berndtite (tin disulfide) in No. 164, freestanding sheet, 1L by rev-vdW-DF2 → theoretical minimum vertical band gap 1.743 eV [experiment: bulk SnS2 (CdI2 type (C6), P-3m1): smallest direct gap = 2.88 eV (direct transition, optical absorption)]
Pd in R-3m, (0001) surface, 6.8 Å film by MS1 → work function 5.2 eV [experiment: Pd (fcc (A1), Fm-3m): work function = 4.99 eV]
BiSn2Sr2 in No. 65, (110) face, 4.4 Å thick film by HISS (remark: doubtful: it includes the strain energy of another functional's geometry) → surface formation energy 0.6 J/m²
ordered WS1.5Te0.5 in No. 12 by r2SCAN+D3(BJ) → atomic volume 20 Å³/atom
Ba2Ir3RhGa10 in Cm by r2SCAN+SOC → electronic DOS in a window of about ±0.4 eV centered on the Fermi energy 0.421 states/eV per atom
LSO in No. 14, Ge_Si defect, substitution level 1/4 by CAM-B3LYP → theoretical max. energy gap near EF 9.153 eV, theoretical energy of the lowest unoccupied state relative to the highest occupied state 9.153 eV [experiment: undoped Lu2SiO5 (C2/c): optical gap = 6.6 eV (8 K)]
cesium tribromide in No. 166, (11-20) face, 6.4 Å thick film by HISS+SOC → electron affinity (EA) 4.0 eV
ZrTl2Se3 in No. 11, (010) face, 6.0 Å thick film by HSE06 hybrid DFT → electron affinity (EA) 3.6 eV